DFT results

Compound; Symmetry; System; Theory; Remark; Computed band gap [eV]; experiment
monoclinic Mg-Gd-Y compound Mg10GdY; #12; -; HSE03; -; 0.00; -
rhombohedral ordered Cd0.6Zn0.4Te; #160; uniaxial strain ∥ [11-20]: +1.5%; GGA-PBEsol; -; 0.64; Cd0.6Zn0.4Te (alloy, F-43m): band gap = 1.84 eV (film, 4.5 K, exciton photoluminescence plus binding energy)
rhombohedral Pb3Zn2S3Se2; #166; -; HISS; -; 0.71; -
tetragonal Rh2CuGe (rhodium copper germanide); #123; -; PBEsol+DMFT; -; 0.00; -
rhombohedral Be3CdSTe3; #160; -; GGA-PBEsol; -; 1.61; -
orthorhombic Ca-Al compound Ca2Al3; #43; -; HSE; -; 0.00; -
tetragonal BaLaO (barium lanthanum oxide); #129; -; r2SCAN+D3(BJ)-ATM; -; 0.00; -
ZnNi2Cu3; P6/mmm; -; HSE; -; 0.00; -
monoclinic Ba2InSi3 (barium indium silicide); #8; fixed Ba2InGa3 cell; BEEF-vdW; -; 0.00; -
rhombohedral Pt3Se2 (platinum selenide); #155; -; HSE; -; 0.00; -
tetragonal MgSO4 (magnesium sulfate); #82; uniaxial strain ∥ [001]: +1%; LDA; -; 5.47; -
Cs2NaInBr6; Fm-3m; -; HSE; -; 3.08; -
tetragonal Sc2GaN3 (scandium gallium nitride); #139; -1% isotropic strain within the (001) plane; ωB97X; -; 6.33; -
solid hydrogen peroxide (HO); #92; +0.8% isotropic strain within the (110) plane; DD-r2SCANH; -; 10.53; -
RbInSe; Cmcm; -1% uniaxial strain along [010]; r²SCAN; doubtful: the gap is so narrow that the bands may be crossed or inverted; 0.08; -
tetragonal V-Mn-Al compound VMn2Al; #139; -; LDA; doubtful; 0.00; -